Computed values

With SCAN+rVV10, we obtain for VGeW [I4mm, #107] an enthalpy of formation of -0.10 eV per atom.
With PBEsol, we obtain for Fe<sub>3</sub>NiCo<sub>2</sub> [Cmmm, #65] (fixed Fe<sub>3</sub>PtCo<sub>2</sub> cell) an electronic density of states near the Fermi level (within about 0.2 eV) of 1.061 states/eV per atom, a spin polarization near the Fermi level of -67.30 % and a largest local magnetic moment (spin contribution) of 2.683 μ_B.
With PBEsol, we obtain for Na<sub>3</sub>VS<sub>3</sub>Se [R3m, #160] a bulk modulus of 9 GPa.
Calculations on Cu<sub>2</sub>ZnSnS<sub>3</sub>Se [P1, #1] with PBEsol yield a cell volume per atom of 20.2 Å³ per atom.
Calculations on Cd<sub>2</sub>Hg<sub>2</sub>ZnS<sub>5</sub> [R3m, #160] (biaxial ε<sub>∥</sub> = -0.75%, (0001) plane) with PBEsol yield a strain energy of 0.820 meV/atom and a mean in-plane stress (negative in compression) of -0.737 GPa.
With PET-MAD-S 1.6 (machine-learned potential), we obtain for LaPdSn [P6<sub>3</sub>/mmc, #194] (remark: doubtful: it relaxed to a cell whose proportions differ from the given one's by over 8%) a frequency of the lowest Γ-point optical mode (negative values denote imaginary frequencies) of -52.11 1/cm.
Calculations on Ba2CoGa [R3m] with r2SCAN+rVV10 yield a cell volume per atom of 34.5 Å³ per atom.
With rVV10, we obtain for ordered InSe<sub>0.75</sub>S<sub>0.25</sub> [R3m, #160] (-1% [11-20] uniaxial strain) (remark: without LO-TO splitting) a highest phonon wavenumber at q = 0 (without LO–TO splitting) of 248 1/cm.
With PBEsol, we obtain for 4H-ZnS [P63mc] (+3.6% biaxial strain in the (0001) plane, other dimensions held) a strain energy of 25.84 meV/atom and a mean in-plane stress (negative in compression) of 5.758 GPa.
Calculations on NaIrSe<sub>2</sub> [P-3m1, #164] with LDA yield a calculated band gap of 0.67 eV.
Calculations on ilmenite-type MgGeO3 [R-3] with HSE06 yield a calculated band gap of 5.92 eV. When MgGeO3 (Pbca) is measured, the optical gap is 5.68 eV (polycrystal, 295 K, diffuse reflectance).
With LDA, we obtain for Mn3Co [Pmmm] a magnetic moment per atom of 0.00 Bohr magnetons per atom.
Calculations on MgRhZn [Amm2] (+2% biaxial strain in the (100) plane) with PET-OMAD-S (machine-learned potential) yield a frequency of the lowest Γ-point optical mode (negative values denote imaginary frequencies) of 78.16 1/cm.
Calculations on Cs<sub>2</sub>SrS<sub>2</sub>O<sub>8</sub> [R-3m, #166] with PBEsol yield a bulk modulus of 29 GPa.
Calculations on AuPdAgIn [Pmmm, #47] with HSE06 yield a calculated band gap of 0.00 eV.
Calculations on Mo<sub>2</sub>SiC [Imm2, #44] with r²SCAN (remark: without LO-TO splitting) yield a highest phonon wavenumber at q = 0 (without LO–TO splitting) of 545 1/cm.
With LDA, we obtain for BaCuSb [P-6m2, #187] an enthalpy of formation of -0.71 eV per atom.
Calculations on In<sub>3</sub>AlSb<sub>2</sub>As<sub>2</sub> [R3m, #160] (biaxial ε<sub>∥</sub> = +2.4%, (0001) plane) with r²SCAN yield a length of lattice vector a of 4.507 Å, a lattice parameter c of 42.73 Å, a volumetric mass density of 5.070 g cm⁻³, a mean distance to the closest neighbouring atom of 2.666 Å, a min. Sb–1NN distance of 2.795 Å and a first-shell Sb bond distance (max.) of 2.833 Å.
With PBEsol, we obtain for rhombohedral sodium azide a static dielectric constant ε<sub>0</sub> of 5.0. Experiment gives it a static permittivity of 6.4.
With PBEsol, we obtain for In2SnGeSe4 [P2/m] an electronic density of states near the Fermi level (within about 0.2 eV) of 0.438 states/eV per atom, a G<sub>VRH</sub> of 20.45 GPa, an E<sub>Hill</sub> of 55.05 GPa, a polycrystalline Poisson's ratio ν (Hill average) of 0.346, a longitudinal wave velocity of the polycrystalline aggregate of 3.709 km/s and a transverse wave speed c<sub>T</sub> in a polycrystalline solid of 1.800 km/s.
Calculations on LaNi<sub>2</sub>Si [Pmmn, #59] with PET-OMat-S (machine-learned potential) yield a cell volume per atom of 17.6 Å³ per atom. In experiments on LaNi2Si (R-3m), the volume is 17.63 Å³/atom (293 K, diffraction).
Calculations on TaNb<sub>2</sub>W<sub>2</sub>Ru [Cmmm, #65] with LDA yield an electronic density of states near the Fermi level (within about 0.2 eV) of 0.827 states/eV per atom.
Calculations on YPb<sub>2</sub>NbO<sub>6</sub> [C2/m, #12] with SevenNet-0 (machine-learned potential) yield a frequency of the lowest Γ-point optical mode (negative values denote imaginary frequencies) of -52.24 1/cm.
Calculations on α-cristobalite silicon dioxide with LDA yield a calculated lowest direct bandgap of 5.434 eV. When SiO2 (P42/mnm) is measured, the optical gap is 8.75 eV (single crystal, 290 K, optical absorption threshold).